DFT (PBE) gives orthorhombic RuCo<sub>2</sub>PdSi<sub>8</sub> in Pmmm (at a pressure of 16 GPa) a mean atomic volume of 13.0 Å³ per atom.
SevenNet-l3i5 (machine-learned potential) gives C7Si3 in R3m a mean atomic volume of 8.8 Å³ per atom.
PET-OMAD-S+D3(BJ) (machine-learned potential) gives Y2InGaO6 in P-6m2 (at 8 GPa) a mean atomic volume of 12.4 Å³ per atom.
r2SCAN meta-GGA predicts that monoclinic In<sub>3</sub>BN<sub>4</sub> in Pm has a mean atomic volume of 13.0 Å³ per atom.
r2SCAN meta-GGA gives Si3As3N in P63/m (-1.5% biaxial strain in the (0001) plane) a mean atomic volume of 20.0 Å³ per atom.
GFN1-xTB (tight binding) predicts that SnSi5C6 in Pm has a mean atomic volume of 11.5 Å³ per atom.
DFT (PBEsol) predicts that rhombohedral cesium germanium iodide in R3m has a mean atomic volume of 39.9 Å³ per atom. As measured, it has a volume of 42.79 Å³/atom (293 K, diffraction).
DFT (PBE) gives B1 aluminum nitride a mean atomic volume of 8.4 Å³ per atom. Experimentally, AlN (P63mc) has a volume of 10.43 Å³/atom (diffraction).
SevenNet-0 (machine-learned potential) predicts that tetragonal sodium lanthanum titanate in P4/mmm (-2.4% uniaxial strain parallel to [010]) has a mean atomic volume of 11.9 Å³ per atom.
PET-OMat-S (machine-learned potential) predicts that hexagonal Pt<sub>2</sub>Ge in P6<sub>3</sub>/mmc (at a pressure of 3 GPa) has a mean atomic volume of 15.7 Å³ per atom.
MACE-MPA-0 (machine-learned potential) gives tetragonal YBaCuFeO<sub>5</sub> in P4mm (+1.5% uniaxial strain parallel to [001]) (remark: doubtful: it relaxed to a cell whose proportions differ from the given one's by over 8%) a mean atomic volume of 13.9 Å³ per atom.
DFT-LDA predicts that tetragonal CuSnO<sub>2</sub> in P4mm (under biaxial strain of +1% in the (001) plane) has a mean atomic volume of 14.7 Å³ per atom.
r2SCAN meta-GGA gives GeC in Cm a mean atomic volume of 12.0 Å³ per atom.
DFT (PBE) predicts that tetragonal IrCoNiSi<sub>6</sub> in I4mm has a mean atomic volume of 13.9 Å³ per atom.
DFT (PBEsol) predicts that orthorhombic Ba<sub>2</sub>ScTaO<sub>6</sub> in Pmm2 has a mean atomic volume of 13.8 Å³ per atom.
GFN1-xTB (tight binding) predicts that anatase TiO2 in I41/amd (+2% biaxial strain in the (001) plane) has a mean atomic volume of 10.3 Å³ per atom. In the lab, unstrained TiO2 (I41/amd) shows a volume of 11.36 Å³/atom (diffraction).
SevenNet-l3i5 (machine-learned potential) gives orthorhombic BaSrZr<sub>2</sub>O<sub>6</sub> in Amm2 a mean atomic volume of 15.1 Å³ per atom.
DFT (PBE) gives tetragonal LaAgTi<sub>2</sub>O<sub>6</sub> in P4/mmm (under biaxial strain of +3.6% in the (001) plane) a mean atomic volume of 12.5 Å³ per atom.
PET-MAD-S 1.6 (machine-learned potential) gives SrCuSb in P63/mmc (+2% uniaxial strain along [0001]) a mean atomic volume of 26.4 Å³ per atom.
SevenNet-l3i5 (machine-learned potential) predicts that tetragonal Mg<sub>3</sub>In<sub>2</sub>O<sub>5</sub>F<sub>2</sub> in I4/mmm has a mean atomic volume of 13.5 Å³ per atom.
RPBE gives cubic silicon nitride (at a pressure of 6 GPa) a mean atomic volume of 8.4 Å³ per atom. Experimentally, Si3N4 (P63/m) at ambient pressure has a volume of 10.39 Å³/atom (200 K, diffraction).
MACE-MPA-0 (machine-learned potential) predicts that trigonal GeV<sub>7</sub>C<sub>7</sub>Sn in P3m1 has a mean atomic volume of 12.4 Å³ per atom.
r²SCAN+D3(BJ) predicts that trigonal Al<sub>4</sub>Se<sub>3</sub>S in P3m1 has a mean atomic volume of 24.0 Å³ per atom.
DFT (PBEsol) predicts that macedonite (lead titanate) has a mean atomic volume of 12.7 Å³ per atom. In the lab, it shows a volume of 12.66 Å³/atom (90 K, diffraction).
DFT (PBE) gives orthorhombic hafnium titanate in Pmn2<sub>1</sub> (at a pressure of 6 GPa) a mean atomic volume of 11.4 Å³ per atom.
DFT (PBEsol) predicts that monoclinic Ga<sub>2</sub>Sb<sub>2</sub>Se<sub>3</sub>Te<sub>3</sub> in C2/m has a mean atomic volume of 26.8 Å³ per atom.
rigid-ion Morse (force field) predicts that rutile GeO2 in P42/mnm (-1.5% biaxial strain in the (001) plane) has a mean atomic volume of 9.2 Å³ per atom. When unstrained GeO2 (P42/mnm) is measured, the volume is 9.20 Å³/atom (diffraction).
DFT (PBEsol) predicts that orthorhombic AgCu<sub>2</sub>Sn in Amm2 (under biaxial strain of +1.5% in the (100) plane) has a mean atomic volume of 15.6 Å³ per atom.
MACE-MPA-0 (machine-learned potential) predicts that monoclinic In<sub>3</sub>Na<sub>5</sub>O<sub>4</sub> in C2/m has a mean atomic volume of 19.6 Å³ per atom.
DFT (PBEsol) predicts that cubic chromium ditelluride in Pa-3 (spin polarisation off) has a mean atomic volume of 21.5 Å³ per atom.
rev-vdW-DF2 gives monoclinic SnSi<sub>3</sub>C<sub>2</sub>Ge<sub>2</sub> in Pm (at a pressure of 5 GPa) a mean atomic volume of 15.5 Å³ per atom.
PW91 gives fluorite-type silica a mean atomic volume of 8.0 Å³ per atom. As measured, SiO2 (P3121) has a volume of 12.58 Å³/atom (diffraction).